We ran r2SCAN+U on orthorhombic Sr3Co2O6 (Imm2) and found that its V/N is 14 Å³ per atom.
We ran r2SCAN+rVV10 on tetragonal LiMnS2 (I41/amd) and found that its net magnetization is 0.0 μB per atom.
When tetragonal Ti2CoH8 (I4/mmm) is calculated with DFT (r2SCAN), the maximum local moment m_max is 1.43 μ_B, the saturation magnetization is 0.00 T, the absolute spin polarisation at the Fermi level is 0.0 % and the energetic preference for ferromagnetism over the lowest-lying alternative ordering is -67 meV per magnetic atom.
We ran DFT (r2SCAN) on ZrNi2P2 (I4/mmm) and found that its V/N is 13 Å³ per atom.
We ran r2SCAN+rVV10 on rhombohedral Li2Mn(OH)6 (R3) and found that its enthalpy of formation is -1.5 eV/atom.
We ran DFT (r2SCAN) on CaMgPt2 (P63/mmc) and found that its net magnetization is 0.0 μB per atom.
When tetragonal Mg(HF2)2 (P4/nbm) is calculated with r2SCAN+rVV10, the V/N is 8 Å³ per atom.
When chalcopyrite CuAlSe2 (I-42d) is calculated with DFT (r2SCAN), the ΔE for loss of solid elemental Se is 0.99 eV per Se atom and the weight loss as selenium in the first decomposition step is 12.7 %.
When tetragonal Cu8Ge2S9 (I-4m2) is calculated with DFT (r2SCAN), the V/N is 18 Å³ per atom.
We ran DFT (PBE) on orthorhombic Ta2Co (Pnma) and found that its enthalpy of formation is -0.1 eV/atom.
We ran r2SCAN+rVV10 on rhombohedral SrCaAsCl (R-3m) and found that its density ρ is 3.49 g/cm^3, its energy relative to competing phases is 30 meV per atom and its crystal binding energy relative to isolated atoms is 4.09 eV/atom.
We ran HSEsol on orthorhombic NaCuHfS3 (Cmcm) and found that its calculated direct band gap is 1.55 eV, its density ρ is 5.29 g/cm^3 and its energy relative to competing phases is 6 meV per atom. Measurements on NaCuHfS3 (Pnma) find a band gap of 1.5 eV (powder, diffuse reflectance).